DFT results

## LiTiTe₂ [P3̄m1]
r²SCAN results
calculated band gap: 0.0 eV

## LaB2O4Cl [P-1]
r²SCAN results
volume: 14 Å³/atom
measured: volume = 13.53 Å³/atom (diffraction)

## ordered Sr₀.₅Ca₀.₅Zn₂ [Imm2]
r²SCAN results
volume: 22 Å³/atom

## MnCrO₃(OH) [P2₁]
r2SCAN+U results
density: 4.86 g/cm³

## CsAuBrCl₂ [I4/mmm]
r2SCAN+rVV10 results
energy of formation: -1.2 eV/atom

## Cr₃S₂Cl₂ [P1̄]
r2SCAN+rVV10 results
largest atomic moment: 3.33 μB
magnetisation: 0.00 T
lead of parallel spins over the best other order: -48.6 meV per magnetic atom

## Pd3Ag2HgTe2 [Pmma]
r2SCAN+rVV10 results
bulk modulus: 115 GPa

## sphene (calcium titanosilicate) [C2/c]
r²SCAN results
energy of formation: -3.3 eV/atom
measured: CaTiSiO5 (sphene): formation enthalpy = -619 kcal/mol